{"compound": "orthorhombic PbSbO2Cl", "space_group": "Cmcm, #63", "method": "GGA-PBE", "volume [Å³ per atom]": 19.7, "observed": "volume = 18.69 Å³/atom (diffraction)"}
{"compound": "rhombohedral Zn2SSe", "space_group": "R3m, #160", "method": "PET-OMAD-S (machine-learned potential)", "formation energy [eV per atom]": -0.74}
{"compound": "In8Se4Te3S", "system": "nanosheet", "method": "HSE", "remark": "doubtful: it includes the strain energy of another functional's geometry", "energy of mixing from In2SeS and In2SeTe as such sheets [meV/atom]": -2.018}
{"compound": "monoclinic SnGeBi4Te8", "space_group": "Cm, #8", "method": "LDA", "remark": "doubtful: it includes the strain energy of another functional's geometry", "formation energy [eV per atom]": -0.19}
{"compound": "rhombohedral Pb2SeTe", "space_group": "R-3m, #166", "system": "(11-20) surface plane, 8.9 Å film", "method": "GGA-PBEsol", "ionization potential [eV]": 4.77}
{"compound": "MgSiO3", "space_group": "R3c", "system": "neutral Mg vacancy, 40-atom cell, from the pure elements", "method": "PET-OMat-S (machine-learned potential)", "formation energy [eV]": 7.76}
{"compound": "monoclinic MoCrO5S", "space_group": "Pm, #6", "system": "nanosheet, 1 layer", "method": "PBE+D3(BJ)", "remark": "doubtful", "cleavage energy [J/m²]": 0.27}
{"compound": "Ta2O5", "space_group": "C2/m", "system": "(001) surface, 6.9 Å film", "method": "HSE06@PBE", "calculated band gap [eV]": 4.57, "observed": "bulk Ta2O5 (phase not stated): band gap = 4.1 eV (approximate value)"}